When YbLa₂O₄I in P4/mmm, #123 is calculated with DFT-PBEsol (remark: doubtful: two programs disagree under PBEsol), the D(E) averaged from about 0.2 eV below to about 0.2 eV above EF is 0.618 states/eV per atom.
When Sc4PdPt2Ga in R-3m (+1.5% uniaxial strain along [0001]) is calculated with DFT-HSE06, the calculated energy gap is 0.0 eV.
We ran DFT (LDA) on Bi in Pnma, #62 (at a pressure of 2 GPa) (remark: doubtful) and found that its D(E) averaged from about 0.2 eV below to about 0.2 eV above EF is 0.459 states/eV per atom.
We ran N12 on AgCuIn2S4 in I-42m (+3.38% shear strain between [001] and [110]) and found that its strong-absorption onset (α = 10 μm⁻¹) is 1.926 eV, its 589 nm reflectivity is 24.69 %, its real part of the complex refractive index at 589 nm is 2.818, its optical extinction coefficient at a wavelength of 589 nm is 0.623, its real part of the complex refractive index at 193 nm is 2.125 and its optical extinction coefficient at a wavelength of 193 nm is 1.785.
We ran MACE-MPA-0+D3(BJ) (machine-learned potential) on RbKCdO₂ in I4mm, #107 (biaxially strained by -3% in the (001) plane) and found that its energy relative to the unstrained structure is 6.293 meV/atom and its average in-plane stress (σxx + σyy)/2 (tensile > 0) is -1.488 GPa.
We ran DFT-HSE06 on Cu2CdSiS4 in Pmn21 (at 2.5 GPa) and found that its maximum distance from Cd to its first-shell neighbors is 2.540 angstrom and its relative volume change is -3.123 %.
When NiAgAl₂ in Fm3̄m, #225 is calculated with PBEsol+DMFT, the largest lasting magnetic moment of any d shell in the paramagnetic regime is 0.013 μ_B, the largest instantaneous d-shell moment m_inst is 0.921 μ_B and the quasi-particle mass in units of the bare band mass is 1.076.
When Zn₂HgS₂Te in I4̄m2, #119 (at a pressure of 1.5 GPa) is calculated with LMBJ, the orientationally averaged effective hole mass (harmonic average) is 0.361 m_0.
When In₂AlP₃ in I4/mmm, #139 (cell parameters taken from In₂AlAs₃) is calculated with DFT-r2SCAN, the calculated energy gap is 0.0 eV.
When WCo2Ni in P4/mmm (+2.4% uniaxial strain along [001], other dimensions held) is calculated with BEEF-vdW, the calculated energy gap is 0.0 eV.
We ran r2SCAN+D3(BJ)+SOC on Zr₂TiVS₈ in P3̄m1, #164 (at a pressure of 4 GPa) and found that its magnetization M is 0.1 μ_B/atom.
We ran DFT-r2SCAN on HfCo₄Al₅ in P4/mmm, #123 and found that its D(E) averaged from about 0.2 eV below to about 0.2 eV above EF is 0.363 states/eV per atom.
When L12 TiAl3 in Pm-3m is calculated with WC, the 589 nm reflectivity is 52.20 %, the real part of the complex refractive index at 589 nm is 3.297, the optical extinction coefficient at a wavelength of 589 nm is 3.021, the real part of the complex refractive index at 193 nm is 0.701 and the optical extinction coefficient at a wavelength of 193 nm is 3.100.
We ran r2SCAN+rVV10 on Ru₂CoAgAl₆ in Amm2, #38 and found that its D(E) averaged from about 0.2 eV below to about 0.2 eV above EF is 0.353 states/eV per atom.
When Na₂MgHgF₆ in R3, #146 (R3 ordered phase, 46% dissimilar pairs) is calculated with rMS-RPBEl (remark: doubtful: it includes the strain energy of another functional's geometry), the formation energy per atom is -2.4 eV per atom.
We ran MACE-MPA-0 (machine-learned potential) on OsNi₆Cu in P4/mmm, #123 and found that its lowest zone-center optical phonon frequency (negative if imaginary) is 117.5 cm^-1.
We ran rVV10 on C6H8I4Hg2N2 in P-1 and found that its modulus of rigidity (Hill average) is 4.85 GPa, its Young's modulus (Voigt–Reuss–Hill average) is 12.86 GPa and its ν (Hill average) is 0.325.
When Cu₃TaSe₄ in I4̄2m, #121 is calculated with DFT-PBEsol, the formation energy per atom is -0.3 eV per atom.
We ran TM on FePt2Ni3 in Pmmm (at 4 GPa) and found that its magnetization M is 0.9 μ_B/atom.
We ran DFT-HSE06 on CoNi₅ in P4/mmm, #123 (biaxially strained by +0.5% in the (001) plane) and found that its calculated energy gap is 0.0 eV.
When Pb₂Cu₂ZnO₂S₂ in I4/mmm, #139 is calculated with DFT-HSE06, the cell volume per atom is 16 Å^3/atom.
We ran PET-MAD-S 1.6 (machine-learned potential) on PdSe2 in Pa-3 (at 10 GPa) and found that its cell volume per atom is 18 Å^3/atom. As measured, PdSe2 (Pbca) at ambient pressure has a volume of 21.20 Å³/atom (diffraction).
When CuAlSTe in C2, #5 is calculated with B1WC, the calculated energy gap is 1.8 eV.
When LaMn₂Si₂N in Cmmm, #65 is calculated with PBEsol+DMFT, the largest lasting magnetic moment of any d shell in the paramagnetic regime is 2.299 μ_B and the largest instantaneous d-shell moment m_inst is 2.797 μ_B.
When Nb₃Pd in Pm3̄n, #223 is calculated with DFT-r2SCAN, the calculated energy gap is 0.0 eV.
When Hg₃SnSe₂Te₂ in P4/mmm, #123 is calculated with mBEEF, the D(E) averaged from about 0.2 eV below to about 0.2 eV above EF is 0.395 states/eV per atom.
When C₇H₁₀O₅ in P1, #1 is calculated with DFT-HSE06, the calculated Eg (direct) is 6.666 eV.
When Ag2SnSe3 in Cmc21 (-4.5% biaxial strain in the (001) plane, other dimensions held) is calculated with PBE0, the calculated energy gap is 1.5 eV. As measured, unstrained Ag2SnSe3 (phase not stated) has a band gap of 0.84 eV (77 K, photoelectric gap, photoconductivity).
When Cu₈Ga in I4/mmm, #139 is calculated with PET-OMat-S (machine-learned potential), the modulus of rigidity (Hill average) is 45.25 GPa, the Young's modulus (Voigt–Reuss–Hill average) is 122.0 GPa, the elastic stiffness constant C11 is 214.7 GPa, the elastic stiffness constant C12 is 71.78 GPa, the elastic stiffness constant C13 is 117.4 GPa and the elastic stiffness constant C33 is 165.9 GPa.
We ran DFT-HSE06 on HfAg₃ in P4/nmm, #129 (cell parameters taken from TiAg₃) and found that its calculated energy gap is 0.0 eV.
We ran MACE-MPA-0 (machine-learned potential) on KH2PO3Te in Cm and found that its cell volume per atom is 18 Å^3/atom.
When InB5N4P2 in P-6m2 is calculated with r2SCAN+rVV10, the calculated energy gap is 0.0 eV.